PET-OMAD-S (machine-learned potential) gives Ga2In2BAs5 in I-4m2 (+1.5% uniaxial deformation along [110]) (remark: without LO-TO splitting) a highest Γ-point phonon frequency of 520 1/cm.

r2SCAN+D3(BJ)-ATM gives V2ScLuO8 in I-4m2 (remark: without LO-TO splitting) a highest Γ-point phonon frequency of 945 1/cm.

r2SCAN meta-GGA predicts that Al2O3 in P6_3/mmc (remark: without LO-TO splitting) has a highest Γ-point phonon frequency of 858 1/cm. Measurements on Al2O3 (corundum, R-3c) find a highest zone-centre phonon of 751 cm⁻¹ (ceramic, Raman backscattering).

DFT (PBEsol) gives PtV5 in Cmmm (in the V5Ni lattice) (remark: without LO-TO splitting) a highest Γ-point phonon frequency of 329 1/cm.

r2SCAN meta-GGA gives CaSr2O2ClBr in I4mm (remark: without LO-TO splitting) a highest Γ-point phonon frequency of 546 1/cm.

HSE06+D3(BJ) predicts that Sn3NbS8 in P-3m1 (remark: without LO-TO splitting) has a highest Γ-point phonon frequency of 357 1/cm.

DFT (PBEsol) gives Be4CsAs3 in P4/mmm (remark: without LO-TO splitting) a highest Γ-point phonon frequency of 549 1/cm.

DFT (PBEsol) predicts that NbPd2P2 in P-3m1 (remark: without LO-TO splitting) has a highest Γ-point phonon frequency of 350 1/cm.

r2SCAN meta-GGA gives TiHgCu2Te4 in I-42m (remark: without LO-TO splitting) a highest Γ-point phonon frequency of 282 1/cm.

SevenNet-l3i5 (machine-learned potential) gives Sn2Pb2CdTe5 in Imm2 (in the MgPb2Sn2Te5 lattice) (remark: without LO-TO splitting) a highest Γ-point phonon frequency of 119 1/cm.

MACE-MPA-0 (machine-learned potential) gives Ba2AuP in R-3m (remark: without LO-TO splitting) a highest Γ-point phonon frequency of 176 1/cm.

DFT (PBEsol) predicts that B3AlP2Sb2 in P3m1 (remark: without LO-TO splitting) has a highest Γ-point phonon frequency of 690 1/cm.

SevenNet-l3i5 (machine-learned potential) gives MgPb2Se3 in P-3m1 (remark: without LO-TO splitting) a highest Γ-point phonon frequency of 216 1/cm.

rVV10 predicts that ZrWS2Se2 in P3m1 ((0001) plane strained biaxially by +1.6%, remaining dimensions unchanged) (remark: without LO-TO splitting) has a highest Γ-point phonon frequency of 357 1/cm.

MACE-MPA-0 (machine-learned potential) predicts that YLa2Mg in P4mm ((001) plane strained biaxially by +0.8%) (remark: without LO-TO splitting) has a highest Γ-point phonon frequency of 199 1/cm.

PET-MAD-S 1.6 (machine-learned potential) predicts that Cd2MgSSe2 in P3m1 (remark: without LO-TO splitting) has a highest Γ-point phonon frequency of 273 1/cm.